DFT results

r2SCAN predicts that LaRhSi2 (space group Cmcm) has a length of lattice vector a of 4.335 angstrom, a b of 16.96 angstrom, a unit-cell parameter c of 4.202 angstrom, a theoretical density of 6.406 g/cm^3, a mean nearest-neighbour distance of 2.599 angstrom and a distance from silicon to the closest atom in its first coordination shell of 2.384 angstrom.

HSE06 gives Pt₆Mn₅Al (space group No. 12) (remark: not the ground state) a total magnetic moment per atom of 1.89 Bohr magnetons per atom.

MACE-MPA-0 (machine-learned potential) gives zinc-blende indium nitride (+4.5% shear, axes [110] and [001]) an energy relative to the unstrained structure of 7.021 meV atom⁻¹ and a shear stress τ of 3.091 GPa.

revTPSS predicts that Ti₃HfC₃ (space group No. 63) has an average DOS within approximately ±0.4 eV of the Fermi level of 0.393 states/eV per atom.

HSE12 predicts that LaSb (space group F-43m) has a calculated smallest valence-to-conduction band gap at the same k-point of 2.039 eV.

r2SCAN predicts that hcp yttrium has an average DOS within approximately ±0.4 eV of the Fermi level of 1.643 states/eV per atom.

optPBE-vdW predicts that BaMoSe₃ (space group No. 194) has a total magnetic moment per atom of 0.26 Bohr magnetons per atom.

GFN1-xTB (tight binding) gives TaPd₈ (space group No. 139) a mean atomic volume of 15.1 Å³ per atom.

r²SCAN+D3(BJ) gives MoCu2 (space group I4/mmm) an average DOS within approximately ±0.2 eV of the Fermi level of 0.604 states/eV per atom and an average Fermi velocity of 5.532 10⁵ m/s.

r2SCAN gives TaPtSSe₃ (space group No. 156) (remark: doubtful: it includes the strain energy of another functional's geometry) an E_f of -0.71 eV per atom.

LAK gives Ir3RuO8 (space group Immm) an average DOS within approximately ±0.4 eV of the Fermi level of 0.457 states/eV per atom.

r2SCAN gives FePSe (space group No. 14) (+0.75% strain applied along the [001] axis) an energy relative to the unstrained structure of 0.822 meV atom⁻¹ and an axial stress under uniaxial loading (tensile positive) of 2.543 GPa.

PET-OMat-S (machine-learned potential) predicts that ordered Tl₂Se₂.₅Te₀.₅ (space group No. 87) (at p = 2 GPa) has a mean atomic volume of 27.2 Å³ per atom.

PET-OMat-S (machine-learned potential) gives ZrMnGaC (space group No. 187) (remark: without LO-TO splitting) a highest optical phonon frequency at Γ of 586 cm-1.

LDA predicts that Na₂H₁₆SO₁₂ (space group No. 2) (+0.75% biaxial strain parallel to (001)) (remark: doubtful) has a hole conductivity effective mass (directional harmonic mean) of 8.536 mₑ.

r2SCAN predicts that Ni₂AuIn (space group No. 123) (+1.5% biaxial strain parallel to (100)) has a unit-cell parameter c of 3.639 angstrom, a theoretical density of 12.20 g/cm^3, a mean nearest-neighbour distance of 2.683 angstrom, a distance from indium to the closest atom in its first coordination shell of 2.683 angstrom, a maximum first-shell bond length around indium of 2.834 angstrom and a strain along the (100) plane normal of -1.614 %.

PBEsol predicts that TaW₇ (space group No. 12) (+1.6% [100] uniaxial strain, lateral dimensions fixed) has an average DOS within approximately ±0.2 eV of the Fermi level of 0.394 states/eV per atom, an energy relative to the unstrained structure of 5.797 meV atom⁻¹ and an axial stress under uniaxial loading (tensile positive) of 7.308 GPa.

r2SCAN predicts that gamma-lithium phosphate (+1% biaxial strain parallel to (010)) has an energy relative to the unstrained structure of 0.726 meV atom⁻¹ and a mean in-plane stress (negative in compression) of 1.190 GPa.

rev-vdW-DF2 predicts that Mo4SeTe7 (space group P3m1) (-2.4% biaxial strain in the (0001) plane) has a mean atomic volume of 24.1 Å³ per atom.

HSE06 gives BaAg₂AlTe₄ (space group No. 121) a mean atomic volume of 32.0 Å³ per atom.

PET-OMat-S (machine-learned potential) predicts that Ta₅Mn₄Fe (space group No. 123) (at p = 16 GPa) has a mean atomic volume of 13.5 Å³ per atom.

When CoNi3 (alloy, Fm-3m) is measured, the ordered moment is 1.9 μB (for Co, neutron diffuse scattering). PBEsol predicts that CoNi₃ (space group No. 139) has an elastic constant C13 of 183.9 GPa, an elastic constant C33 of 329.4 GPa, an elastic constant C44 of 159.2 GPa, a max. atomic spin moment ms of 1.728 μB, a Poisson's ratio from the Hill-averaged bulk and shear moduli of 0.286 and a longitudinal sound velocity vl (polycrystalline) of 6.422 km s⁻¹.

HSE06 predicts that Co₃Al₄ (space group No. 139) (+1.5% (001) biaxial strain, out-of-plane dimension fixed) has a total magnetic moment per atom of 0.52 Bohr magnetons per atom.

WC gives HgMnSeTe (space group No. 115) (remark: not the ground state) an average DOS within approximately ±0.2 eV of the Fermi level of 0.096 states/eV per atom, a spin polarization near EF of 34.91 % and a max. atomic spin moment ms of 4.193 μB.

PBEsol predicts that CrMn₂Pt (space group No. 225) (remark: doubtful) has an elastic constant C12 of 130.7 GPa, an elastic constant C44 of 106.9 GPa, a max. atomic spin moment ms of 3.324 μB and a Poisson's ratio from the Hill-averaged bulk and shear moduli of 0.332.

PBEsol gives lead nickel tungstate (Pb₂NiWO₆) (space group No. 12) (remark: doubtful) an electron band mass of 0.71 mₑ.

HSE06 predicts that LiNb₁₃O₃₃ (space group No. 12) (+1.5% shear, axes [100] and [010]) (remark: doubtful: the cells may differ in a second way, such as a distortion that only some of them made, so their differences needn't come from the stated change) has a mean nearest-neighbour distance of 1.860 angstrom.

TASK gives Ni7AuIn4 (space group P-6m2) a calculated band gap of 0.00 eV.

PET-OMat-S (machine-learned potential) gives Rb₂PbTe₂ (space group No. 72) (remark: without LO-TO splitting) a highest optical phonon frequency at Γ of 108 cm-1.

rVV10 predicts that Sn2S3Te (space group P3m1) has an E_f of -0.34 eV per atom.

r2SCAN predicts that indium beta-alumina (InAl₁₁O₁₇) (remark: without LO-TO splitting) has a highest optical phonon frequency at Γ of 1044 cm-1.

revTPSS predicts that Mg₄SSe₂Te (space group No. 21) (+1.6% strain applied along the [001] axis) has a hole conductivity effective mass (directional harmonic mean) of 1.421 mₑ.